Calculated properties

| compound | space group | system | functional | remark | net magnetization [μB/atom] | measured |
|---|---|---|---|---|---|---|
| tetragonal CuEuGe$_{3}$ | I4mm | - | HSE12s | - | 1.40 | - |
| TiAu2 | I4/mmm | - | MS1 | - | 0.16 | - |
| FeIr7 | Fm-3m | at 15 GPa | hybrid DFT (HSE06) | not the ground state | 0.58 | - |
| tetragonal Co$_{2}$SnZr | I4/mmm | - | DFT (LDA) | - | 0.39 | Co2SnZr (Fm-3m): saturation moment per atom = 0.45 μB (polycrystal, SQUID magnetometry) |